| formula | symmetry | measured | functional | K_0 [GPa] |
|---|---|---|---|---|
| Mg2Pd2GeTe | P-4m2 | - | r²SCAN+rVV10 | 89 |
| AlB2-type YB2 | - | - | r²SCAN | 167 |
| CsRb5BaSi8O20 | P1 | - | r²SCAN | 34 |
| ZnGa2GeP4 | I-42m | - | r²SCAN+rVV10 | 89 |
| AlCr2Nb3O12 | P2/c | - | r²SCAN | 218 |
| FeO(OH) | R3m | FeO(OH) (goethite, Pnma): bulk modulus = 140.3 GPa (298 K, fitted with K' = 4.6, diamond anvil cell XRD) | r²SCAN+rVV10 | 100 |
| 1T-ZrS2 | - | bulk modulus = 32.7 GPa (powder, synchrotron XRD without pressure medium) | r²SCAN+rVV10 | 37 |
| Na3SbSeS3 | R3c | - | r²SCAN+rVV10 | 24 |
| Lu3ZrN4 | P63/mmc | - | r²SCAN | 203 |
| RbCuSe | P63/mmc | - | r²SCAN+rVV10 | 41 |
| δ-Sb2Te | - | - | r²SCAN+D4 | 37 |
| Pa4TiMo | P6/mmm | - | PBEsol | 135 |
| Sc15Ru20In4Ga | I4/m | - | r²SCAN | 161 |
| ScZr2N3 | P63/mmc | - | r²SCAN+rVV10 | 241 |
| CrAlP | I4mm | - | r²SCAN+rVV10 | 172 |
| TlBa2BiTi4O12 | Amm2 | - | r²SCAN | 69 |
| ScAu3 | I4/mmm | - | r²SCAN | 136 |
| WBO4 | I41/amd | - | r²SCAN | 281 |
| Rb2CuPd2S4 | Fmmm | - | r²SCAN+rVV10 | 30 |
| LiBa2Mg2Ga5N8 | P2/m | - | r²SCAN | 119 |
| Zn5Ga12O2N14 | Pnnm | - | r²SCAN | 166 |
| In3Te2S | Imm2 | - | r²SCAN | 36 |
| Y6IrO12 | R-3 | - | r²SCAN | 155 |
| LiCaPtSb | F-43m | - | r²SCAN+rVV10 | 79 |
| Sc3HfN4 | Pm-3m | - | r²SCAN | 234 |
| DyCo3B2 | P6/mmm | - | r²SCAN | 214 |
| InGaP2 | Pmc21 | - | r²SCAN+rVV10 | 79 |
| Be8GeSi2As2Se7 | P-4m2 | - | r²SCAN | 80 |
| Si2OS3 | P-4n2 | - | r²SCAN+rVV10 | 23 |
| Sc5InSn3Se12 | P3m1 | - | r²SCAN+rVV10 | 38 |
| Y2Sc3Se5 | R-3m | - | r²SCAN | 86 |
| Cs2CaTe2 | Cmc21 | - | r²SCAN+rVV10 | 16 |